Simulation summary

## PtS₂Se₂Sn (P2/m)
PBE0@PBE results
calculated band gap: 1.32 eV

## ThOs2Si2 (I4/mmm), (100) surface, 8.4 Å film
r2SCAN+SOC results
calculated band gap: 0.00 eV

## InGaN2 (Pmn21)
PBEsol results
calculated band gap: 0.42 eV
measured: In0.5Ga0.5N (alloy, wurtzite, P63mc): band gap = 1.75 eV (film, 295 K, optical absorption)

## Al₂NP (P3m1), (112̄0) face, 5.2 Å thick
PBE results
calculated band gap: 1.42 eV

## galena (PbS) (Fm-3m)
WC results
calculated band gap: 0.38 eV
measured: band gap = 0.41 eV (bulk)

## Pb₄Se₅Sn (R3̄m), (112̄0) face, 8.6 Å thick
PBEsol0 results
calculated band gap: 1.88 eV

## ordered ThAs₀.₅P₀.₅ (P4/mmm)
r2SCAN+D4 results
calculated band gap: 0.00 eV

## PtS₃SeSn, atomically thin sheet
PBE0@PBE results
calculated band gap: 2.45 eV

## ordered Mg₀.₅Zn₀.₅F₂ (I4₁md)
PBEsol results
calculated band gap: 4.61 eV

## AsBr₂PPd₂ (P2₁)
PBEsol results
remark: doubtful: the gap is so narrow that the bands may be crossed or inverted
calculated band gap: 0.08 eV

## Sn2Si3CGe4 (Cm), (010) surface, 3.9 Å film
HSEsol results
calculated band gap: 1.02 eV

## D023 HfAl3 (I4/mmm)
r²SCAN results
calculated band gap: 0.00 eV
measured: band gap = 0 eV (metallic, no gap)